Calculated properties

At the DFT (r2SCAN) level, NaLi2In3Rh4F24 [#148] shows an energy of formation of -2.4 eV/atom.
According to hybrid DFT (HSE06), AlTe [#194] has an energy of formation of -0.5 eV/atom.
According to OFR2, B2 HfCo [Pm-3m] has an energy of formation of -0.4 eV/atom. Experimentally, HfCo (Pm-3m) has a formation enthalpy of -85.6 kJ/mol (298 K, direct synthesis calorimetry).
According to r2SCAN+D4, Bi2Pt3Te4 [P-3m1] has an energy of formation of -0.4 eV/atom.
At the DFT (r2SCAN) level, delta′-SrSiO3 [#14] shows an energy of formation of -3.2 eV/atom. In the lab, SrSiO3 (C2/c) shows a formation enthalpy of -1601 kJ/mol (298 K).
At the DFT (r2SCAN) level, PdPt5 [#164] shows an energy of formation of 0.0 eV/atom.
According to DFT (r2SCAN), TaIr3Pd2 [#164] has an energy of formation of -0.5 eV/atom.
According to DFT (r2SCAN), Hf5Ge3Si [#193] has an energy of formation of -0.7 eV/atom.
According to DFT (r2SCAN), Al2PI2Br [#122] has an energy of formation of -0.8 eV/atom.
At the r2SCAN+rVV10 level, Be2SnSiAs4 [#7] shows an energy of formation of -0.3 eV/atom.
According to DFT (r2SCAN), CsSc3Th2Se6 [P-3m1] has an energy of formation of -1.8 eV/atom.
According to DFT (r2SCAN), Cd4Zn4S7 [#216] has an energy of formation of -0.8 eV/atom.
At the hybrid DFT (HSE06) level, CaFe2O4-type SrIn2O4 shows an energy of formation of -2.0 eV/atom.
According to r2SCAN+D4, HfSiTe [P4/ncc] has an energy of formation of -0.8 eV/atom.
At the vdW-DF-cx level, Rb2Na4Ba6Sr3Te12 [#146] shows an energy of formation of -1.5 eV/atom.
At the r2SCAN+rVV10 level, Sr2PaN3 [#70] shows an energy of formation of -1.6 eV/atom.